Simulation summary

PBEsol predicts that LaCo₂B₂ (I4/mmm) (under biaxial strain of -3% in the (001) plane) has a resistivity times mean free path, ρλ (along c) of 11.04 10⁻¹⁶ Ω m², an energy relative to the unstrained cell of 23.86 meV/atom and a mean in-plane stress, positive in tension of -9.642 GPa.
r²SCAN gives V₃NbN₄ (I4/mmm) a volume of 9 Å³ per atom.
HSE06 predicts that Sc₂InAlN₄ (Cmmm) (under biaxial strain of -2% in the (100) plane) has a calculated smallest direct gap of 1.921 eV.
r²SCAN gives ilmenite CdSnO3 (R-3) (-1.5% uniaxial strain along [11-20]) (remark: without LO-TO splitting) a highest zone-center phonon of 627 cm⁻¹.
HSE06+D3 gives AsCl₂Br (P1) (at 4 GPa) (remark: without LO-TO splitting) a highest zone-center phonon of 368 cm⁻¹.
HSE06 gives IrNiCu₂ (P4mm) a calculated band gap of 0.0 eV.
PBEsol predicts that ZrTi2Pd3Si3 (P3m1) has a volume of 17 Å³ per atom.
SevenNet-0 (machine-learned potential) gives CuInAl₃GaSe₈ (R3m) a formation energy of -0.6 eV per atom.
In experiments on unstrained FePt3 (Pm-3m), the volume is 14.42 Å³/atom (diffraction). MEAM (force field) predicts that L12 FePt3 (Pm-3m) (+3% uniaxial strain along [110]) (remark: not the ground state) has a volume of 14 Å³ per atom.
PET-OMat-S (machine-learned potential) predicts that InGa₂AlN₂As₂ (Pm) (at 4 GPa) has a lowest optical phonon at the zone centre (negative if imaginary) of 53.54 cm⁻¹.
r²SCAN predicts that RbHgScF6 (P312) (-2.4% uniaxial strain along [11-20]) (remark: doubtful: two programs disagree under PBEsol) has a lattice constant c of 5.769 Å.
PET-OMAD-S (machine-learned potential) predicts that GaAl₅PAs₅ (P3m1) (under biaxial strain of -2.4% in the (0001) plane) has an energy relative to the unstrained cell of 13.09 meV/atom and a mean in-plane stress, positive in tension of -4.068 GPa.
r²SCAN predicts that Zr₅Ru₃ (P4/mmm) (-0.75% [110] uniaxial strain) has a calculated band gap of 0.0 eV.
r²SCAN gives Fr₆Se₂IBr (P6̄m2) (under biaxial strain of +1% in the (0001) plane) a strain normal to the (0001) plane of -0.752 %.
PET-MAD-S 1.6 (machine-learned potential) gives Tl₃In₂Cl₂Br₃ (Cm) a shear modulus (Hill average) of 5.21 GPa, a Young's modulus (Hill average) of 14.35 GPa, a highest zone-centre vibration of the computed cell of 125.6 cm⁻¹, a Poisson's ratio (Hill average) of 0.377, a longitudinal speed of sound in a polycrystal of 2.196 km/s and a transverse speed of sound in a polycrystal of 0.977 km/s.
PET-OMat-S (machine-learned potential) gives Zr₂InN MAX phase (under biaxial strain of +1.5% in the (0001) plane) (remark: without LO-TO splitting) a highest zone-center phonon of 476 cm⁻¹.
rev-vdW-DF2 gives Ag₂ZnTiTe₄ (I4̄) (remark: doubtful: it includes the strain energy of another functional's geometry) a formation energy of -0.3 eV per atom.
HSE06 gives In3Ga2P4Sb (R3m) (+1.6% biaxial strain in the (0001) plane) a volume of 26 Å³ per atom.
PBEsol gives Lu₄HfZrN₆ (C2/m) a bulk modulus of 217 GPa.
PET-OMat-S (machine-learned potential) gives BiMoN₃ (Cmcm) (under biaxial strain of -2% in the (001) plane) a volume of 14 Å³ per atom.
r²SCAN predicts that Sc2SbTe (R-3m) (on the lattice of Sc2SbSe) has a phonon-limited resistivity at 300 K of 18 μΩ cm.
r2SCAN+rVV10 predicts that Ge₂Se₃ (R3̄) has a density of states within about 0.2 eV of the Fermi level of 0.391 states/eV per atom.
r²SCAN gives Ta₂HfMoP₄ (Pmm2) a formation energy of -1.0 eV per atom.
HSE06 gives RbIO3 (R3m) (remark: without LO-TO splitting) a highest zone-center phonon of 793 cm⁻¹.
HSE06 gives Zr₃Pt₂RuZn₃ (P6̄2m) (remark: doubtful: it includes the strain energy of another functional's geometry) a formation energy of -0.8 eV per atom.
PET-MAD-S 1.6 (machine-learned potential) predicts that Cu₂Ga₂Se₂TeS (C2) has a volume of 22 Å³ per atom.
r²SCAN gives Y₂S₂Te (Immm) a calculated band gap of 2.2 eV.
PBEsol gives TiNb₃C₂N₂ (P4/mmm) a volume of 10 Å³ per atom.
PET-MAD-S 1.6 (machine-learned potential) predicts that Nb₆AlIn₂C₃ (Cm) has a formation energy of -0.6 eV per atom.
r2SCAN+D3(BJ) gives InAl₂Se₃ (C2/m) a mean distance from Se to its nearest neighbour of 2.429 Å.
HSE06 gives Rb₃TlCl₄ (I4/mmm) (under biaxial strain of +3% in the (100) plane) a calculated band gap of 4.8 eV.
r²SCAN gives CaAu₂SiSTe₃ (Cm) a volume of 29 Å³ per atom.